DFT results

rVV10 gives GeH$_{3}$BCl$_{5}$NSi (P2$_{1}$/m) (at a pressure of 3 GPa) a V/N of 16.7 A^3/atom.

DFT-HSE06 predicts that YVIr$_{2}$Sb$_{2}$ (Pmn2$_{1}$) has a V/N of 20.5 A^3/atom.

OFR2 gives Sc$_{2}$C (P$\bar{3}$m1) a V/N of 17.7 A^3/atom.

DFT-PBEsol gives Ni$_{4}$Cu$_{5}$Sn$_{3}$ (P3m1) (+1% (11$\bar{2}$0) biaxial strain) a V/N of 13.3 A^3/atom.

MACE-MPA-0 (machine-learned potential) gives Rh$_{5}$Fe (P4/mmm) (remark: not the ground state) a V/N of 13.9 A^3/atom.

DFT-r2SCAN gives Pd$_{5}$Ag$_{2}$Te (I4mm) a V/N of 16.6 A^3/atom.

DFT-PBEsol predicts that KBa$_{2}$O$_{6}$I (Fm$\bar{3}$m) has a V/N of 15.9 A^3/atom.

As measured, unstrained WAlO4 (C2/m) has a volume of 9.78 Å³/atom (diffraction). PET-MAD-S 1.6+D3(BJ) (machine-learned potential) gives WAlO4 (C2/m) (+2% biaxial strain in the (100) plane) a V/N of 10.0 A^3/atom.

PET-OMat-S (machine-learned potential) gives La$_{3}$RuAl (Fmmm) a V/N of 27.3 A^3/atom.

DFT-r2SCAN predicts that Y$_{2}$Au$_{5}$P$_{2}$ (P4/mmm) has a V/N of 19.2 A^3/atom.

Experimentally, C4H15B11Br6Si (P-1) has a volume of 13.51 Å³/atom (150 K, diffraction). r2SCAN+D3(BJ) predicts that C$_{4}$H$_{15}$B$_{11}$Br$_{6}$Si (P$\bar{1}$) (remark: doubtful: the cell isn't fully relaxed) has a V/N of 13.3 A^3/atom.

Experimentally, unstrained Mo2B (I4/mcm) has a volume of 12.15 Å³/atom (diffraction). PET-OMat-S (machine-learned potential) gives tetragonal Mo2B (I4/mcm) (+1% biaxial strain in the (001) plane) a V/N of 12.3 A^3/atom.

DFT-PBEsol gives Zn3CuS4 (P-43m) (+1% uniaxial strain along [111]) a V/N of 18.7 A^3/atom.

DFT-PBEsol predicts that La$_{5}$As$_{3}$ (P6$_{3}$/mcm) has a V/N of 27.6 A^3/atom.

PET-MAD-S 1.6 (machine-learned potential) gives ZrIrNiSn (R3m) (+2.4% [11$\bar{2}$0] uniaxial strain) a V/N of 16.7 A^3/atom.

DFT-r2SCAN gives Na$_{2}$HgSnSe$_{4}$ (I$\bar{4}$2m) a V/N of 25.8 A^3/atom.

revTPSS gives Li$_{2}$MgGe (F$\bar{4}$3m) a V/N of 16.5 A^3/atom.

MEAM (force field) gives Y8Pd (P-62m) (-2.4% biaxial strain in the (0001) plane) a V/N of 30.0 A^3/atom.

rev-vdW-DF2 gives Ta3ReS8 (P-6m2, hexagonal) (+1.5% equibiaxial strain in (0001)) a V/N of 19.5 A^3/atom.

DFT-HSE06 predicts that Ca$_{4}$Ti$_{3}$O$_{10}$ (I4/mmm) has a V/N of 11.8 A^3/atom.

DFT-PBEsol predicts that Co$_{2}$RhAl$_{4}$ (R$\bar{3}$m) has a V/N of 13.2 A^3/atom.

DFT-PBEsol predicts that HfMgTi$_{2}$Sb$_{2}$ (I4mm) has a V/N of 20.5 A^3/atom.

Experimentally, unstrained PbO2 (P42/mnm) has a volume of 13.88 Å³/atom (diffraction). DFT-PBEsol predicts that PbO2 (Pnma) (+0.75% biaxial strain in the (010) plane) has a V/N of 13.5 A^3/atom.

MACE-MPA-0 (machine-learned potential) gives AgAu$_{5}$In$_{4}$Sb$_{4}$ (P$\bar{1}$) (+0.5% (100) biaxial strain) a V/N of 25.1 A^3/atom.

DFT-PBEsol predicts that Pd$_{5}$AuBi$_{4}$ (Immm) (at a pressure of 2 GPa) has a V/N of 20.3 A^3/atom.

PET-OMat-S (machine-learned potential) predicts that Cr$_{7}$Ge (Pm$\bar{3}$) (-2% (111) biaxial strain) has a V/N of 11.6 A^3/atom.

DFT-PBEsol predicts that Ti$_{3}$TaC$_{2}$N$_{2}$ (R$\bar{3}$m) has a V/N of 9.9 A^3/atom.

DFT-r2SCAN gives BeSe$_{2}$ (Pnnm) a V/N of 17.8 A^3/atom.

DFT (LDA) gives CrRuFeAl (F$\bar{4}$3m) a V/N of 11.7 A^3/atom.

PET-OMat-S (machine-learned potential) predicts that MgCdHg$_{4}$S$_{6}$ (Cm) (+0.8% [100] uniaxial strain) has a V/N of 26.2 A^3/atom.

DFT-r2SCAN gives Ag$_{7}$Tl (Fm$\bar{3}$m) a V/N of 18.2 A^3/atom.

DFT-PBEsol gives Cu4Co8Sn3Si (R-3m) (at 4 GPa) a V/N of 11.8 A^3/atom.